At the vdW-DF3-opt1 level, the (010) surface of HgZn4S2Te3 (space group Cm) (6.2 Å film) shows an ionization potential (IP) of 5.5 eV.
According to r²SCAN, tetragonal InTe (space group I4/mcm) has a cell volume per atom of 33 Å³/atom. In the lab, InTe (Fm-3m) shows a volume of 29.22 Å³/atom (diffraction).
According to optB88-vdW, a W substitutional on Y (site 2 of 2) in hexagonal YInO3 (space group P63cm) (substitution level 1/6) (remark: doubtful: it includes the strain energy of another functional's geometry) has a substitution energy E_sub of 7.5 eV.
At the HSEsol level, the (100) face of monoclinic Mo3Al8 (space group C2/m) (13.5 Å thick film) shows a DOS within ~0.2 eV of E_F of 0.259 states/eV per atom.
At the PBEsol level, RhPtCu2 (space group Cm) shows a DOS within ~0.4 eV of E_F of 0.974 states/eV per atom.
At the r²SCAN level, tetragonal Si3GeO8 (space group P-4) shows a cell volume per atom of 15 Å³/atom.
At the r2SCAN+rVV10 level, the (100) face of monoclinic Rh3Sn4 (space group C2/m) (12.5 Å thick film) (remark: doubtful: it includes the strain energy of another functional's geometry) shows a surface energy of 1.8 J m⁻².
According to DSH, a Zr substitutional on Sc (site 1 of 3) in rhombohedral Sc2S3 (space group R-3) (substitution level 1/12) has a computed maximum bandgap in the neighbourhood of the Fermi energy of 1.495 eV, a computed gap between the highest occupied and lowest unoccupied levels of 0.936 eV, a total spin moment m_s of the cell of 1 μ_B and a maximum site-projected spin moment of 0.431 μ_B. Experiment gives undoped Sc2S3 (Fddd) a band gap of 2.8 eV.